compound; symmetry; method; result; experimental value
K2PdBrF3; Pmc2_1; HSE; computed smallest direct band-gap energy E_g,dir 2.54 eV; -
Mn6Fe3Si3O16; C2; r²SCAN; computed smallest direct band-gap energy E_g,dir 0.31 eV; -
Ca2BeMoN4; I-4; r²SCAN+rVV10; computed smallest direct band-gap energy E_g,dir 2.89 eV; -
TlLaSe2; R-3m; HSE; computed smallest direct band-gap energy E_g,dir 2.68 eV; -
Cl2O·H2O; Imm2; r²SCAN+D4; computed smallest direct band-gap energy E_g,dir 2.64 eV; -
LiSrSb; Pnma; HSE; computed smallest direct band-gap energy E_g,dir 1.17 eV; -
La2CrH6; Fm-3m; HSE; computed smallest direct band-gap energy E_g,dir 0.88 eV; -
CsCl·2H2O; P4mm; r²SCAN+rVV10; computed smallest direct band-gap energy E_g,dir 6.10 eV; -
CsGdZnTe3; Cmcm; r²SCAN; computed smallest direct band-gap energy E_g,dir 1.86 eV; band gap 2.13 eV (single crystal, single-crystal optical absorption)
P4O6S2; C2/c; r²SCAN+D4; computed smallest direct band-gap energy E_g,dir 3.89 eV; -
CuGaBr4; P-42c; HSEsol; "computed smallest direct band-gap energy E_g,dir 3.38 eV; D_calc 4.32 g/cm3; ΔE vs. competing phases -42 meV/atom"; -
KMnO2; I-42d; r²SCAN+U; computed smallest direct band-gap energy E_g,dir 1.30 eV; -